DFT results

We ran SevenNet-l3i5 (machine-learned potential) on Ti₂ZrPb₃O₉ (P4mm) ((001) in-plane biaxial strain of +1.5%) (remark: doubtful: it relaxed to a cell whose proportions differ from the given one's by over 8%) and found that its strain energy is 1.501 meV per atom and its average in-plane normal stress (+ tensile, − compressive) is 1.025 GPa.
We ran DFT-PBE on ordered W₀.₇₅Mo₀.₂₅O₃ (Pmmm) (-0.5% uniaxial strain parallel to [100]) and found that its computed bandgap energy is 0.37 eV.
We ran DFT-r2SCAN on Al₃In₄P₃As₄ (R3m) (remark: doubtful: it includes the strain energy of another functional's geometry) and found that its heat of formation is -0.48 eV atom⁻¹.
When NiCoFe (I4mm) ((100)-plane biaxial strain: +2%, cell clamped out of plane) is calculated with EAM (force field), the strain energy is 9.456 meV per atom and the average in-plane normal stress (+ tensile, − compressive) is 6.337 GPa.
We ran DFT-PBE on rock-salt TiN (Fm-3m) (-1.2% uniaxial strain along [111]) and found that its density of states N(E) averaged over approximately E_F ± 0.2 eV is 0.421 states/eV per atom, its mean Fermi velocity ⟨v_F⟩ is 7.049 10⁵ m/s, its strain energy is 1.847 meV per atom and its uniaxial stress σ (positive in tension) is -4.937 GPa.
When MnPS₃ (C2/m) (+2.25% strain along [010], no Poisson relaxation) is calculated with LDA+U (remark: doubtful: the result may have an error that comes from the set-up or the analysis), the maximum local spin moment is 4.359 Bohr magnetons. Measurements on unstrained MnPS3 (monoclinic layered, antiferromagnetic, C2/m) find an ordered moment of 4.43 μB (for Mn, neutron powder diffraction).
When Ti₃SrBa₂O₉ (Cmmm) ((001) in-plane biaxial strain of -3%) is calculated with DFT-PBEsol, the strain energy is 28.08 meV per atom and the average in-plane normal stress (+ tensile, − compressive) is -12.80 GPa.
We ran MACE-MPA-0 (machine-learned potential) on SnHf₃O₈ (Amm2) and found that its mean atomic volume is 11.4 Å³ per atom.
We ran DFT-PBEsol on Li2CuSb (F-43m) (+1% biaxial strain in the (001) plane) and found that its strain energy is 0.597 meV per atom and its average in-plane normal stress (+ tensile, − compressive) is 0.734 GPa.
When WZrO₂ (P6̄) (external pressure of 2 GPa) is calculated with DFT-PBE, the ΔV/V_0 is -0.917 %.
When orthorhombic ZnSiN2 (Pna21) (-2% uniaxial strain along [010]) is calculated with DFT-PBEsol, the cell parameter a is 5.276 Å, the unit-cell edge length b is 6.116 Å, the unit-cell edge length c is 5.048 Å, the ρ_calc is 4.954 g/cm³, the mean nearest-neighbor separation is 1.807 Å and the min. N–1NN distance is 1.736 Å. Experimentally, ZnSiN2 (Pna21) has a = 5.246, b = 6.28, c = 5.022 Å (powder XRD, on the paper's own axes).
When Ga₈CoY₂ (P4/mmm) ((110) in-plane biaxial strain of +1.6%) is calculated with DFT (LDA), the density of states N(E) averaged over approximately E_F ± 0.4 eV is 0.340 states/eV per atom, the strain energy is 5.113 meV per atom and the average in-plane normal stress (+ tensile, − compressive) is 3.026 GPa.
When C15 CaPd2 (Fd-3m) is calculated with DFT-PBEsol, the mean atomic volume is 18.3 Å³ per atom.
We ran HSE06@PBE on HfPbO₂S (P4/mmm) (external pressure of 12 GPa) and found that its computed bandgap energy is 1.91 eV.
We ran LAK on ScLu₂YO₆ (R3) and found that its effective mass of electrons is 0.56 m_e.
When Mo₂VTaO₁₁ (R3m) is calculated with PET-OMat-S+D3(BJ) (machine-learned potential), the K_0 is 67 GPa.